Simulation summary

At the PBEsol level, PdCoSi (Amm2) shows a net magnetic moment of 0.19 μB/atom.
According to PET-OMat-S (machine-learned potential), ScTlSe₂ (R-3m) (remark: without LO-TO splitting) has a highest zone-center phonon frequency of 251 cm-1.
According to SevenNet-l3i5 (machine-learned potential), Sr₂HfTiO₆ (P4/mcc) has a formation energy of -3.25 eV/atom.
At the LDA level, Mg₂Ge₂N₃Cl₃ (R3) (ε_biax = +1.2% in the (10-10) plane) shows a mean electron effective mass of 0.35 m_e.
At the PET-OMat-S (machine-learned potential) level, Cs₃RbCl₄ (Cmmm) (ε_biax = +1% in the (001) plane) shows a volume of 36.6 Å³/atom.
According to SevenNet-0 (machine-learned potential), dolomite CaMgC₂O₆ has a volume of 11.0 Å³/atom. In experiments on it, the volume is 10.69 Å³/atom (diffraction).
At the PBE level, NiCoSi2 (P21) (on the lattice of IrCoSi2) shows a density of states within about 0.2 eV of the Fermi level of 0.483 states/eV per atom.
According to SevenNet-0 (machine-learned potential), In3Al2BN6 (Cm) has a volume of 12.4 Å³/atom.